## cubic MnCo7 in Fm-3m, #225, O_{i}
DFT (r2SCAN) results
O–host binding energy for a single guest atom: 0.84 eV
relaxation volume Ω_rel of an interstitial oxygen atom: 9.6 Å³
change in total magnetization of the cell upon insertion of one O atom: 0.07 μ_B

## InSn4Bi in C2/m
DFT (r2SCAN) results
volume per atom: 28 Å^3/atom

## Zr5Ge2Te2 in Cmce
r2SCAN+rVV10 results
density: 7.45 g/cm³
ΔE vs. competing phases: 31 meV per atom
cohesion energy: 5.74 eV/atom
electronic DOS g(E_F): 0.40 per eV per atom

## monoclinic ordered CdSnAs1.5P0.5 in C2, #5, (40-1) facet
DFT (r2SCAN) results
specific surface energy: 0.7 J/m2

## triclinic ErMoO4Br in P-1, #2
DFT (r2SCAN) results
remark: 4f moments left out
total magnetic moment per atom: 0.0 μB/atom

## orthorhombic ordered Cd0.75Zn0.25O in Pmn2_1, #31, neutral v_{Cd}, Cd-rich
DFT (r2SCAN) results
defect formation energy: 5.2 eV

## hexagonal BaAl(BO3)F2 in P6_3/m, #176
DFT (r2SCAN) results
volume per atom: 12 Å^3/atom
experiment: volume = 12.12 Å³/atom (diffraction)

## orthorhombic VFe4 in Fmmm, #69
DFT (r2SCAN) results
B_0: 172 GPa

## Ba24NiZr5O36 in P-3
hybrid DFT (HSE06) results
calculated E_gap: 3.0 eV

## rock-salt PbTe, neutral v_{Te}
r2SCAN+rVV10 results
total magnetic moment change ΔM upon vacancy formation: 0.00 μ_B

## tetragonal Cu8HgBe15Ga8Te32 in P-4, #81
HSEsol results
volume per atom: 25 Å^3/atom

## monoclinic Zn8Ge8Sb15Se in C2, #5
HSEsol results
total magnetic moment per atom: 0.0 μB/atom

## orthorhombic CoNi in Pmma, #51
DFT (r2SCAN) results
ΔH_f: 0.0 eV/atom

## orthorhombic Sr3Ag2Ga9 in Immm, #71
DFT (r2SCAN) results
ΔH_f: -0.4 eV/atom

## Cu2HgSnTe2Se2 in Fmm2
DFT (r2SCAN) results
volume per atom: 27 Å^3/atom

## hexagonal Ru5Ir in P-62m, #189
DFT (r2SCAN) results
B_0: 348 GPa

## tetragonal Bi2NiO6 in P4_2/mnm, #136, (210) facet
DFT (r2SCAN) results
specific surface energy: 0.9 J/m2

## cubic ZnBe3Se4 in P-43m, #215
hybrid DFT (HSE06) results
calculated direct band gap: 3.55 eV
calculated electronic band gap E_g with SOC included: 3.39 eV

## tetragonal ScZr2Si2 in P4/mbm, #127, (001) facet
r2SCAN+rVV10 results
specific surface energy: 2.3 J/m2

## B20 RhSi in P213, (100) surface
the study of adsorption in BEEF-vdW (on RPBE's structures) results
standard deviation of the hydrogen adsorption energy over the BEEF-vdW ensemble: 0.10 eV
BEEF-vdW ensemble standard deviation of the CO adsorption energy: 0.14 eV
BEEF-vdW ensemble uncertainty in the adsorption energy difference between H and CO: 0.07 eV

## trigonal RbTmW2O8 in P-3m1, #164
hybrid DFT (HSE06) results
volume per atom: 20 Å^3/atom

## orthorhombic LiRhPb2 in Cmcm, #63
DFT (r2SCAN) results
total magnetic moment per atom: 0.0 μB/atom

## monoclinic BaY4Si5O17 in P2_1/m, #11, (001) facet
DFT (r2SCAN) results
specific surface energy: 1.3 J/m2

## orthorhombic CaBiVO5 in Pbca, #61
r2SCAN+U results
O vacancy formation energy E_vac at the surface: 3.39 eV

## rhombohedral GdBiTe3 in R-3m, #166
r2SCAN+rVV10 results
ΔH_f: -0.9 eV/atom

## Y2SiTe in I41/amd
DFT (r2SCAN) results
volume per atom: 28 Å^3/atom

## triclinic Al(CH4ON2)(CH4PO3N2)(CH5PO3N2)2(OH)2 in P1, #1
HSE06+D3 results
calculated direct band gap: 5.45 eV
density: 1.76 g/cm³
ΔE vs. competing phases: 148 meV per atom

## tetragonal La5Pd2Sb in I4/mcm, #140, (001) facet
DFT (r2SCAN) results
remark: on the Sb side of (001), S next to La, H to La and Sb
energy barrier for H2S dissociation from the molecularly adsorbed state (r²SCAN): 0.07 eV
r2SCAN saddle-point energy for H2S dissociation: -0.629 eV

## monoclinic Ga2AlAsTe3 in Pc, #7
the study of doping limits (r2SCAN+rVV10, against HSE06's band edges) results
p-type dopability limit above the valence band edge: -0.30 eV
n-type Fermi-level limit below E_C: 0.306 eV

## orthorhombic Tl2Ni3S4 in Fmmm, #69
r2SCAN+rVV10 results
total magnetic moment per atom: 0.0 μB/atom

## monoclinic SrSb2O4 in C2/m, #12
G0W0 from r2SCAN results
calculated fundamental band gap from G₀W₀: 4.78 eV

## cubic Ti3Cd3O in Fd-3m, #227, (111) facet
r2SCAN+rVV10 results
specific surface energy: 1.2 J/m2